Compound & Space group & System & Theory & Remark & Result & observed \\
\hline
CuCr2S4 & I41/amd & - & PBE & - & mean density of states in a window of roughly ±0.4 eV centred on E_F 0.407 states/eV per atom; spin polarization around the Fermi energy 81.22 %; largest atomic spin magnetic moment 2.713 μ_B & - \\
HfTaC2 & R-3m & zirconium at the hafnium position (Zr_Hf), on 1 of 7 sublattice sites & PBE & - & mean density of states in a window of roughly ±0.4 eV centred on E_F 0.264 states/eV per atom & - \\
TiCrB4 & P6/mmm & carbon at the boron position (C_B), 6.25% C doping & PBEsol & - & mean density of states in a window of roughly ±0.4 eV centred on E_F 0.495 states/eV per atom; spin polarization around the Fermi energy 34.66 %; net spin magnetic moment per cell 5.039 μ_B; largest atomic spin magnetic moment 1.259 μ_B & - \\
CsCl-type YCu & - & neutral copper-site vacancy (V_Cu), calculated in a cell of 32 atoms & PBEsol & - & mean density of states in a window of roughly ±0.4 eV centred on E_F 0.762 states/eV per atom & - \\
Au3Cu3Sn2 & Amm2 & silver at the gold position (Ag_Au) (site 2 of 2), 16.7% Ag doping & PBE+D3(BJ) & - & mean density of states in a window of roughly ±0.4 eV centred on E_F 0.279 states/eV per atom & - \\
FeCo4Ni & P3m1 & gallium at the cobalt position (Ga_Co) (site 4 of 4), 25% Ga-doped, under +1% (0001) epitaxial strain & PBEsol & - & mean density of states in a window of roughly ±0.4 eV centred on E_F 1.007 states/eV per atom; spin polarization around the Fermi energy -33.06 %; net spin magnetic moment per cell 7.033 μ_B; largest atomic spin magnetic moment 2.325 μ_B & - \\
NbWSe4 & - & sheet & r2SCAN+rVV10 & - & mean density of states in a window of roughly ±0.4 eV centred on E_F 0.449 states/eV per atom & - \\
ordered Ta0.5Nb0.5P & Imm2 & neutral niobium-site vacancy (V_Nb), calculated in a cell of 32 atoms & PBEsol & - & mean density of states in a window of roughly ±0.4 eV centred on E_F 0.453 states/eV per atom & - \\
MoSeTe & Pmn21 & arsenic at the tellurium position (As_Te) (site 1 of 2), 25% As doping & PBEsol & - & mean density of states in a window of roughly ±0.4 eV centred on E_F 0.366 states/eV per atom & - \\
TaWCN & Pmm2 & selenium at the carbon position (Se_C), on 1 of 8 sublattice sites & PBEsol & - & mean density of states in a window of roughly ±0.4 eV centred on E_F 0.134 states/eV per atom & - \\
Sn6C5Ge & P3m1 & Ga substituting for Sn (site 3 of 6), 16.7% Ga & rVV10 & - & mean density of states in a window of roughly ±0.4 eV centred on E_F 0.112 states/eV per atom & - \\
Ni & Fm-3m & - & PBE & - & mean density of states in a window of roughly ±0.4 eV centred on E_F 1.520 states/eV per atom; spin polarization around the Fermi energy -69.39 %; largest atomic spin magnetic moment 0.698 μ_B & ordered moment 0.6 μB (for Ni, reduced to saturation at 0 K) \\
NbWMo & P3m1 & Zr substituting for Nb, 1 in 9 & PBEsol & - & mean density of states in a window of roughly ±0.4 eV centred on E_F 0.533 states/eV per atom & - \\
ordered TaAs0.5P0.5 & Imm2 & - & r²SCAN & - & mean density of states in a window of roughly ±0.4 eV centred on E_F 0.175 states/eV per atom & - \\
PtNi3Si4 & R3 & Ge substituting for Si (next to 6 Ni, 1 Pt and 6 Si), 6.25% Ge & r²SCAN & - & mean density of states in a window of roughly ±0.4 eV centred on E_F 0.345 states/eV per atom & - \\
ScHf3Al12 & P4mm & - & PBE & - & mean density of states in a window of roughly ±0.4 eV centred on E_F 0.290 states/eV per atom & - \\
CdSnTe3 & R3m & - & PBE & - & mean density of states in a window of roughly ±0.4 eV centred on E_F 0.599 states/eV per atom & - \\
InAlNSb & P3m1 & - & LDA & - & mean density of states in a window of roughly ±0.4 eV centred on E_F 0.240 states/eV per atom & - \\
V2AlC MAX phase & P63/mmc & Cl substituting for C, 12.5% Cl & r²SCAN & - & mean density of states in a window of roughly ±0.4 eV centred on E_F 0.590 states/eV per atom & - \\
WAl12 & Im-3 & gallium at the aluminum position (Ga_Al), on 1 of 24 sublattice sites & rSCAN & - & mean density of states in a window of roughly ±0.4 eV centred on E_F 0.307 states/eV per atom & - \\
Ti3Co4Al5 & Pm & magnesium at the titanium position (Mg_Ti) (site 3 of 3), on 1 of 6 sublattice sites & PBEsol & - & mean density of states in a window of roughly ±0.4 eV centred on E_F 0.717 states/eV per atom & - \\
TiTaSi2 & P-6m2 & molybdenum at the tantalum position (Mo_Ta), on 1 of 9 sublattice sites & PBEsol & - & mean density of states in a window of roughly ±0.4 eV centred on E_F 0.514 states/eV per atom & - \\
Ti4Co7Ge6 & Im-3m & Ru substituting for Co (6-fold site), 14.3% Ru & PBE & doubtful: the average over energy may be far from the value at the Fermi level itself, and can even change the other way & mean density of states in a window of roughly ±0.4 eV centred on E_F 0.588 states/eV per atom & - \\
LiNiAl2 & Fm-3m & neutral Ni vacancy, 32-atom cell & WC & - & mean density of states in a window of roughly ±0.4 eV centred on E_F 0.251 states/eV per atom & - \\